Computed values

formula  symmetry  system  experimental value  theory  computed smallest direct gap [eV]
triclinic LaSeO3F  P-1, no. 2  -  -  PBEsol  4.219
rhombohedral InSc6N7  R-3, no. 148  -  -  EV93  1.679
triclinic AuSrF5  P-1, no. 2  fixed CaAuF5 cell  -  r²SCAN  2.409
Ge6SiO8  F-43m  on the lattice of Sn6SiO8  -  sX-LDA  3.541
rhombohedral ScNaS2  R3m, no. 160  fixed NaAlS2 cell  -  HSE06  3.311
tetragonal ordered Ga0.2Al0.8As  I-4m2, no. 119  -  -  PBEsol  1.345
tetragonal ordered Ga0.6Al0.4N  I-4m2, no. 119  at p = 4 GPa  Ga0.6Al0.4N (alloy, wurtzite, P63mc): band gap 4.22 eV (film, 295 K, optical transmission)  r2SCANh  3.821
Cs2AgAuTiS4  C222  at 1.5 GPa  -  HSE06  2.802